First-principles data

crystal, space group, system, method, remark, result, experimental value
TiCu₄Al₃, I4/mmm, -, DFT-PBEsol, without LO-TO splitting, highest Γ-point phonon frequency 337 cm^-1, -
Sc2Pt4Cu2B, I4/mmm, -, DFT-r2SCAN, -, volume per atom 14.6 Å^3/atom, -
Al₃InAsBi₃, Pmm2, -, DFT-PBEsol, -, enthalpy of formation 0.01 eV atom⁻¹, -
K₃EuBi₂S₆, C2/m, -, DFT-r2SCAN, -, DOS within ~0.4 eV of E_F 0.395 states/eV per atom; spin polarisation near the Fermi level 49.30 %; maximum local spin moment 6.382 Bohr magnetons, -
VCo₃Al₂, P4/mmm, using the ZrCo₃Al₂ cell parameters, r²SCAN+rVV10, -, DOS within ~0.2 eV of E_F 0.567 states/eV per atom; spin polarisation near the Fermi level 61.61 %; maximum local spin moment 1.239 Bohr magnetons, -
Pt₃Al, Pm-3m, +0.8% biaxial strain parallel to (110), WC, -, DOS within ~0.2 eV of E_F 0.678 states/eV per atom; average v_F 3.811 10⁵ m/s, -
NiPdIn₄, P4/mmm, -, rev-vdW-DF2, -, DOS within ~0.2 eV of E_F 0.446 states/eV per atom, -
C2H3AuClN, P21/m, -, rVV10, without LO-TO splitting, highest Γ-point phonon frequency 3023 cm^-1, -
SiTe₂, Ibam, -, rVV10, -, enthalpy of formation 0.04 eV atom⁻¹, -
Mg₃AuAg₂, P4/mmm, -, MS-PBEl, -, DOS within ~0.2 eV of E_F 0.287 states/eV per atom, -
Nb2SiC, P63/mmc, -, DFT-PBEsol, -, enthalpy of formation -0.65 eV atom⁻¹, -
Re2MoS5Te, Cm, -, optB86b-vdW, -, DOS within ~0.4 eV of E_F 0.448 states/eV per atom, -
Zr₃CuAu₅Al₃, Imm2, -, DFT-r2SCAN, -, D_calc 11.11 g/cm3; average nearest-neighbor distance ⟨d_NN⟩ 2.681 Å; length of lattice vector a 4.625 Å; cell length b 13.80 Å; c-axis length 6.573 Å; ⟨d⟩ from the Cu site to its 14 NNs 3.025 Å, -
HfAuGa, F-43m, -, DFT-r2SCAN, -, hole conductivity effective mass (directional harmonic mean) 0.680 m0, -
Fr₂CuAgO₄, Amm2, uniaxial [100] strain of +1%, DFT-PBEsol, -, volume per atom 23.8 Å^3/atom, -
InAlPAs, P3m1, -, DFT-r2SCAN, -, C33 151.7 GPa; C44 30.84 GPa; isotropic Poisson ratio (VRH) 0.275; Vickers hardness H_V from an empirical formula 5.759 GPa; longitudinal wave speed c_L in a polycrystal 5.384 km/s; shear sound speed (polycrystalline) 2.999 km/s, -
LiAgAsCl6, C2, -, DFT-HSE06, -, calculated bandgap 0.00 eV, -
α-hexacelsian (BaAl₂Si₂O₈), -, -, DFT-HSE06, -, "calculated direct gap E_g,dir 6.896 eV", -
NaBiHf₂O₆, Imm2, uniaxial [001] strain of -2%, DFT (LDA), -, calculated bandgap 2.99 eV, -
BaSrMg4, F-43m, -, DFT-HSE06, -, DOS within ~0.2 eV of E_F 0.769 states/eV per atom, -
polar orthorhombic HfO₂, Pca2₁, -, DFT-PBEsol, -, volume per atom 11.0 Å^3/atom, HfO2 (P21/c): volume = 11.53 Å³/atom (diffraction)
Al₃PAs₂, P6₃mc, uniaxial [1-100] strain of -1%, sX-LDA, -, "calculated direct gap E_g,dir 2.224 eV", -
HfPtSi, Pnma, -, PET-OMAD-S (machine-learned potential), -, volume per atom 15.8 Å^3/atom, volume = 15.91 Å³/atom (diffraction)
EuGe₂, I4/mmm, -, DFT-PBEsol, -, calculated bandgap 0.00 eV, -